First-principles data

Calculations on vanadium diboride [R-3m] with SevenNet-0 (machine-learned potential) yield a volume of 8.5 Å³/atom. Experimentally, VB2 (P6/mmm) has a volume of 7.93 Å³/atom (295 K, diffraction).
With HISS, we obtain for NbWO₄ [Pm] (remark: doubtful: it includes the strain energy of another functional's geometry) an energy of mixing from NbO2 and WO2 in the R3m structure of 3.016 meV/atom.
With DD-r2SCANH, we obtain for SrMg2Sb2O8 [R-3] (on the lattice of SrMg2P2O8) a calculated smallest direct gap of 5.626 eV.
With DFT (LDA), we obtain for SrO [Pm-3m] an energy relative to the rocksalt structure of 351.7 meV/atom.